Simulation summary

[r2SCAN meta-GGA] RbBaI3 (space group Pnma): energy of formation = -1.9 eV/atom
[r2SCAN+U] KPaUO6 (space group P4/nmm): density = 6.52 g/cm³, energy above competing phases = 49 meV/atom
[r2SCAN meta-GGA] half-Heusler LiGaSi: calculated least direct gap = 1.76 eV
[r2SCAN meta-GGA] LiF (space group Fm-3m): volume = 8 Å³/atom; vs measured: volume 8.17 Å³/atom (diffraction)
[r2SCAN meta-GGA] TlBiF6 (space group Pmn21): density = 8.31 g/cm³, energy above competing phases = -9 meV/atom, cohesive energy = 3.52 eV/atom
[PBE+U linear response] MnSe (space group P-43m), transition: Curie: Curie-Weiss temperature by linear response = -1108 K, magnon bandwidth by linear response = 192 meV, spin-wave stiffness by linear response = 123 meV Å²; vs measured: MnSe (α, Fm-3m): Curie-Weiss temperature -361 K (magnetic susceptibility)
[DFT (PBE)] Sc3Ni3As2P (space group P-62m): volume = 15 Å³/atom
[r2SCAN meta-GGA] YFe4Ge2 (space group P42/mnm): shear modulus = 32 GPa, Young's modulus = 87 GPa
[r2SCAN+rVV10] CsPb2CoO6 (space group P-31m): shear modulus = 28 GPa, Young's modulus = 72 GPa
[r2SCAN meta-GGA] Ca2TiO4 (space group P21): density = 2.90 g/cm³, cohesive energy = 6.16 eV/atom
[r2SCAN meta-GGA] Mn8Ni6Ge3 (space group Pm-3m): largest atomic moment = 3.64 μB, magnetisation = 0.00 T, size of the spin polarisation at Fermi level = 0.0 %, lead of parallel spins over the best other order = -60 meV per magnetic atom
[r2SCAN meta-GGA] LaNi2Zn (space group R-3m): bulk modulus = 105 GPa
[r2SCAN meta-GGA] Mg2FeSb2 (space group I-42d): net moment = 0.0 μB/atom
[r2SCAN meta-GGA] NiFe(CN)4 (space group Cmmm) (remark: the magnetic order is undecided): net moment = 0.2 μB/atom
[r2SCAN meta-GGA] C15 UAl2: net moment = 0.0 μB/atom
[r2SCAN meta-GGA] D022 VPt3 (space group I4/mmm): largest atomic moment = 1.36 μB, magnetisation = 0.00 T, size of the spin polarisation at Fermi level = 0.0 %, lead of parallel spins over the best other order = -21 meV per magnetic atom; vs measured: saturation moment per atom 0.025 μB (4.2 K, high-field magnetization to 150 kOe); VPt3 (phase not stated): ordered moment 1 μB (for V, 1.7 K, atomically ordered)